Task: estimate the r2SCAN+rVV10 result for Pt6GeSi2 (P31m) (+0.75% biaxial strain in the (0001) plane).
Answer: density of states within about 0.2 eV of the Fermi level 0.164 states/eV per atom, energy relative to the unstrained cell 0.916 meV/atom and mean in-plane stress, positive in tension 1.384 GPa

Task: estimate the PBEsol result for LiBaAs (P-6m2) (+1.2% biaxial strain in the (0001) plane).
Answer: lowest optical phonon at the zone centre (negative if imaginary) 74.80 cm⁻¹

Task: estimate the PBE result for body-centered cubic La (at 1 GPa).
Answer: volume 38 Å³ per atom
In the lab, La (Fm-3m) at ambient pressure shows a volume of 37.03 Å³/atom (diffraction).

Task: estimate the PBE result for In3GaP4 (P-4m2) (+1.6% biaxial strain in the (001) plane).
Answer: theoretical smallest direct gap 0.472 eV
Measurements on In0.75Ga0.25P (P63mc) find a band gap of 1.6 eV (nanostructure, 10 K, photoluminescence assigned to band-to-band emission).

Q: What does LDA (VWN) give for TaNbAsP (Imm2) (-3.6% biaxial strain in the (010) plane)?
A: The theoretical band gap is 0.0 eV.

Q: What does r2SCAN give for HfWTi2O8 (Imm2)?
A: The formation energy is -3.1 eV per atom.

Q: What does revPBE give for PdNi (P-3m1) (-1% biaxial strain in the (0001) plane)?
A: The net magnetic moment is 0.5 μB per atom.

Q: What does HSE06@PBE give for Cd7ZnS8 (P3m1)?
A: The theoretical smallest direct gap is 2.159 eV.

Task: estimate the PBEsol result for In2Al3As5 (R3m) (-4.5% biaxial strain in the (0001) plane, other dimensions held).
Answer: mean distance to the nearest neighbour 2.426 Å, shortest distance from As to its first shell of neighbours 2.394 Å and longest distance from As to its first shell of neighbours 2.570 Å

Task: estimate the SCAN result for WSSe (P-3m1).
Answer: theoretical band gap 0.9 eV
Measurements on WSSe (P3m1) find an optical gap of 1.89 eV (film, 1 layer, 4 K, reflectance contrast and photoluminescence).

Q: What does HSEsol give for La2MnAlO6 (P4/mmm)?
A: The theoretical band gap is 0.0 eV.

Task: estimate the PBEsol result for wurtzite AlAs (+3% biaxial strain in the (0001) plane, other dimensions held) (remark: doubtful).
Answer: mean electronic relative permittivity 9.902 and long-wavelength refractive index (mean over directions) 3.147
In experiments on unstrained AlAs (sphalerite, F-43m), the refractive index is 3.2 (at 540 nm). In experiments on unstrained AlAs (zincblende, F-43m), the electronic permittivity is 8.18.

Q: What does GW (G0W0 from PBE) give for Cs2Te (Fm-3m)?
A: The theoretical band gap is 3.3 eV.
In the lab, Cs2Te (Pnma) shows a band gap of 3.3 eV.

Task: estimate the PBE result for TlIn3SbBi3 (Amm2) (-1.5% biaxial strain in the (001) plane).
Answer: longest distance from Sb to its first shell of neighbours 3.999 Å and strain normal to the (001) plane 2.054 %

Q: What does PBE give for Ta5WN3 (Cm)?
A: The density of states within about 0.2 eV of the Fermi level is 0.462 states/eV per atom.

Q: What does PBEsol give for a sheet of Ge2WCrTe6 (+1.2% biaxial strain in its plane)?
A: The largest spin moment on one atom is 2.815 μB and the mean in-plane stress, positive in tension is 0.290 N/m.

Q: What does r2SCAN give for a sheet of WReS4?
A: The density of states within about 0.2 eV of the Fermi level is 0.439 states/eV per atom.

Task: estimate the PBE0 result for zinc-blende CuBr.
Answer: theoretical band gap 2.4 eV
Measurements on CuBr (F-43m) find a band gap of 3.08 eV.

Task: estimate the Stillinger-Weber (force field) result for CdZnS2 (R3m) (-2.4% uniaxial strain along [0001]).
Answer: energy relative to the unstrained cell 4.754 meV/atom and uniaxial stress, positive in tension -2.911 GPa

Q: What does vdW-DF2 give for GeSn5N8 (Pm) (remark: doubtful: it includes the strain energy of another functional's geometry)?
A: The formation energy is 0.4 eV per atom.

Task: estimate the PBE result for MgVPCl (P4/mmm) (-2.25% biaxial strain in the (001) plane, other dimensions held) (remark: doubtful).
Answer: density of states within about 0.4 eV of the Fermi level 0.618 states/eV per atom

Q: What does PBE give for PdPt2Te3 (Cmc21) (+1% biaxial strain in the (001) plane)?
A: The volume is 23 Å³ per atom.

Task: estimate the PBE0@PBE result for a sheet of WTe2.
Answer: electron affinity 2.8 eV

Task: estimate the PBEsol result for Nb2CSi (R-3m).
Answer: density of states within about 0.2 eV of the Fermi level 0.636 states/eV per atom and mean Fermi velocity 4.452 10⁵ m/s